How well do first-principles methods describe C12H16NiS8 (P1)?

### Volume
| source | value | notes |
|---|---|---|
| r2SCAN+rVV10 | 11.59 Å³/atom | calculated |
| expt. | 12.28 Å³/atom | 293 K, diffraction |